Computed values

Q: What does DD-RSH-CAM give for triclinic YVS4 (#2) (under 3 GPa)?
A: The calculated electronic band gap is 2.55 eV.

Q: What does BLYP give for orthorhombic CrMo2Co6Zn3 (#65) (fixed CrMo2Ir6Zn3 cell)?
A: The DOS within ~0.4 eV of EF is 1.159 states/eV per atom.

Q: What does HSE give for cubic MgPtCuGa (#216)?
A: The atomic volume is 14.7 Å³/atom.

Q: What does OFR2 give for monoclinic CuAg2Ni3O6 (#12)?
A: The magnetization M is 0.24 μB per atom.

Task: estimate the SevenNet-0 (machine-learned potential) result for hexagonal Zr4N2SbS (#187).
Answer: G_VRH 53.61 GPa, Hill-averaged Young's modulus 142.8 GPa, C11 201.3 GPa, C12 101.1 GPa, C13 113.9 GPa and C33 219.2 GPa

Task: estimate the r²SCAN+D3(BJ) result for triclinic PtS2Cl6 (#2) (under 4 GPa).
Answer: lattice parameter a 4.771 Å, length of lattice vector b 5.609 Å, unit-cell parameter c 7.642 Å, density 4.071 g/cc, average nearest-neighbor distance ⟨dNN⟩ 2.109 Å and smallest first-neighbour distance of platinum 2.248 Å
When PtS2Cl6 (P-1) is measured, a = 4.339, b = 6.821, c = 8.174 Å (on the paper's own axes).

Q: What does vdW-DF3-opt1 give for hexagonal Sc2SbBi (#194) (under 2 GPa)?
A: The DOS within ~0.2 eV of EF is 0.231 states/eV per atom.

Q: What does BEEF-vdW give for Na5Li3S4 (Pm) (remark: doubtful: the cell and its end members may not have kept one structure)?
A: The E_mix (ref. Li2S and Na2S, both Pnma) is 3.832 meV per atom.

Task: estimate the PET-OMAD-S (machine-learned potential) result for fluorite-type PtSn2 (biaxial ε∥ = -2.4%, (110) plane).
Answer: minimum optical phonon frequency ω_min at the Γ point (imaginary modes negative) 121.5 cm^-1

Task: estimate the PBEsol+DMFT result for orthorhombic V2AlZn5 (#21).
Answer: calculated electronic band gap 0.00 eV

Q: What does GGA-PBEsol give for CsAuF6 (R-3)?
A: The minimum optical phonon frequency ω_min at the Γ point (imaginary modes negative) is 49.64 cm^-1, the ε∞ (isotropic average) is 2.463, the directionally averaged long-wavelength refractive index is 1.569 and the birefringence (ne − no) is 0.018.

Task: estimate the optB88-vdW result for CuCo5 (P-62m).
Answer: magnetization M 1.32 μB per atom

Q: What does r²SCAN+SOC give for MgNiO2 (I41/amd) (remark: not the ground state)?
A: The maximum atom-resolved spin moment is 1.679 Bohr magnetons and the largest absolute orbital contribution to an atom's magnetic moment is 0.083 Bohr magnetons.

Task: estimate the HSE result for Cu2As (Immm) (remark: doubtful: it includes the strain energy of another functional's geometry).
Answer: ΔEf -0.02 eV/atom

Task: estimate the WC result for tetragonal FePt2Ni (#123).
Answer: DOS within ~0.2 eV of EF 0.884 states/eV per atom, average Fermi velocity 3.119 10⁵ m/s, spin polarisation near the Fermi level -56.32 % and maximum atom-resolved spin moment 3.156 Bohr magnetons

Q: What does HSE12s give for rhombohedral KNbO3 (#160) (biaxial ε∥ = -1%, (11-20) plane)?
A: The calculated minimum direct energy gap is 4.733 eV.

Task: estimate the GGA-PBEsol result for Sn2Bi2Te4S (Cm).
Answer: ΔEf -0.21 eV/atom

Task: estimate the HSE result for orthorhombic Ta2PdSi2 (#71) (fixed Zr2PdSi2 cell).
Answer: DOS within ~0.2 eV of EF 0.237 states/eV per atom

Task: estimate the GGA-PBEsol result for orthorhombic Mn2SnO4 (#65) (remark: without LO-TO splitting).
Answer: ω_max(Γ) 540 cm^-1

Q: What does r²SCAN give for cubic ordered Hf0.5Zr0.5Zn (#225)?
A: The electron-phonon coupling strength λ is 0.102 and the electronic mean free path at room temperature is 18.75 nm.

Task: estimate the HSE result for tetragonal TiNiCuSi2 (#119).
Answer: C33 293.6 GPa, C44 80.71 GPa, Poisson's ratio from the Hill-averaged bulk and shear moduli 0.319, longitudinal wave velocity of the polycrystalline aggregate 6.709 km s⁻¹, polycrystalline shear wave velocity 3.462 km s⁻¹ and Debye temperature (elastic) 490.8 K

Task: estimate the GGA-PBEsol result for rhombohedral TaO (#166).
Answer: atomic volume 10.8 Å³/atom
When TaO (Fm-3m) is measured, the volume is 10.50 Å³/atom (diffraction).

Task: estimate the MACE-MPA-0 (machine-learned potential) result for monoclinic CsNaNb2O6 (#6).
Answer: incompressibility 53 GPa

Q: What does r²SCAN+rVV10 give for monoclinic BaPbO3 (#12)?
A: The atomic volume is 17.5 Å³/atom.
Experiment gives it a volume of 15.47 Å³/atom (diffraction).

Task: estimate the HSE result for tetragonal SrGa3Al (#107).
Answer: DOS within ~0.2 eV of EF 0.175 states/eV per atom

Task: estimate the GGA-PBEsol result for Ba2CuNiO4 (C2/m) (-1% biaxial strain in the (001) plane).
Answer: magnetization M 0.12 μB per atom

Q: What does r²SCAN+D4 give for CuBC4N4 (P-43m) (-0.8% biaxial strain in the (001) plane)?
A: The calculated minimum direct energy gap is 3.601 eV.

Q: What does GGA-PBEsol give for orthorhombic Sc2Pd2HgAu (#38)?
A: The minimum optical phonon frequency ω_min at the Γ point (imaginary modes negative) is 31.41 cm^-1.

Task: estimate the GGA-PBEsol result for CaZn2P2 (P-3m1) (remark: without LO-TO splitting).
Answer: ω_max(Γ) 298 cm^-1

Q: What does MACE-MPA-0 (machine-learned potential) give for tetragonal MgCuGa (#107) (remark: doubtful: it relaxed to a cell whose proportions differ from the given one's by over 8%)?
A: The atomic volume is 16.1 Å³/atom.

Task: estimate the r²SCAN result for RhPt3 (I4/mmm).
Answer: bulk resistivity at room temperature 12.8 μΩ cm

Task: estimate the GGA-PBEsol result for wurtzite ZnTe (remark: doubtful).
Answer: static εr 11.0
Measurements on ZnTe (zincblende, F-43m) find a static permittivity of 10.1 (single crystal, clamped).